{"compound": "CuBC", "space_group": "P-6m2", "method": "SevenNet-l3i5 (machine-learned potential)", "average volume per atom [A^3/atom]": 8.4}
{"compound": "ordered Ta0.25Nb0.75P", "space_group": "R-3m", "method": "PBEsol", "average volume per atom [A^3/atom]": 15.8}
{"compound": "PbCdO2", "space_group": "C2/m", "method": "LDA", "average volume per atom [A^3/atom]": 15.2}
{"compound": "wurtzite AlSb", "method": "PBE", "average volume per atom [A^3/atom]": 30.4, "observed": "AlSb (F-43m): volume = 28.86 Å³/atom (diffraction)"}
{"compound": "CdPd6Au", "space_group": "P4/mmm", "method": "SevenNet-0 (machine-learned potential)", "average volume per atom [A^3/atom]": 16.4}
{"compound": "InAl2Sb3", "space_group": "P3m1", "method": "PET-OMAD-S (machine-learned potential)", "average volume per atom [A^3/atom]": 30.8}
{"compound": "ordered In0.5Ga0.5N", "space_group": "P-4m2", "system": "ε_[001] = +4.5%, uniaxial", "method": "SevenNet-l3i5 (machine-learned potential)", "average volume per atom [A^3/atom]": 14.0}
{"compound": "ordered Cd0.5Hg0.5Se", "space_group": "P3m1", "system": "+0.5% equibiaxial strain in (0001)", "method": "PBEsol", "average volume per atom [A^3/atom]": 29.0}